Computed values

[PBEsol] cubic ScAuCo4 [F-43m] (remark: without LO-TO splitting): highest Γ-point phonon frequency = 328 cm-1
[PET-OMat-S (machine-learned potential)] tetragonal YMn2Si2 [I4/mmm], lattice fixed to that of ScMn2Si2 (remark: without LO-TO splitting): highest Γ-point phonon frequency = 424 cm-1
[PBEsol] tetragonal IrPt4 [I4/m] (remark: without LO-TO splitting): highest Γ-point phonon frequency = 180 cm-1
[r²SCAN] monoclinic Na2Li2ZrO4 [C2/m] (remark: without LO-TO splitting): highest Γ-point phonon frequency = 632 cm-1
[PBEsol] orthorhombic Ca2SnO4 [Pbam] (remark: without LO-TO splitting): highest Γ-point phonon frequency = 600 cm-1
[SevenNet-0 (machine-learned potential)] LaPtP [P63/mmc] (remark: without LO-TO splitting): highest Γ-point phonon frequency = 220 cm-1
[r²SCAN] orthorhombic Mg3V2O8 [Cmce] (remark: without LO-TO splitting): highest Γ-point phonon frequency = 925 cm-1
[PBEsol] CaZnOSe [P63mc] (remark: without LO-TO splitting): highest Γ-point phonon frequency = 590 cm-1
[HSE06+D3(BJ)] tetragonal Ti2GeAsTe2 [P-4m2] (remark: without LO-TO splitting): highest Γ-point phonon frequency = 318 cm-1
[rVV10] hexagonal BN [P-6m2], uniaxial [0001] strain of +1% (remark: without LO-TO splitting): highest Γ-point phonon frequency = 1329 cm-1; vs lab value: unstrained BN (hexagonal, AA' stacking, P63/mmc): highest zone-centre phonon 1367 cm⁻¹ (infrared spectroscopy)
[PBEsol] orthorhombic ordered Zn0.5Cd0.5At2 [P222_1], +3.6% [010]/[001] shear strain (remark: without LO-TO splitting): highest Γ-point phonon frequency = 171 cm-1
[r²SCAN] InAl3Sb4 [Pmm2] (remark: without LO-TO splitting): highest Γ-point phonon frequency = 330 cm-1
[PBEsol] hexagonal LiMgP [P6_3mc] (remark: without LO-TO splitting): highest Γ-point phonon frequency = 361 cm-1
[PBEsol] cubic Cu3AsSe4 [P-43m] (remark: without LO-TO splitting): highest Γ-point phonon frequency = 219 cm-1
[HSE06] tetragonal Cd3SnSeTe3 [P4/mmm] (remark: without LO-TO splitting): highest Γ-point phonon frequency = 147 cm-1
[HSE06] tetragonal Nb4WCr [P4/mmm] (remark: without LO-TO splitting): highest Γ-point phonon frequency = 275 cm-1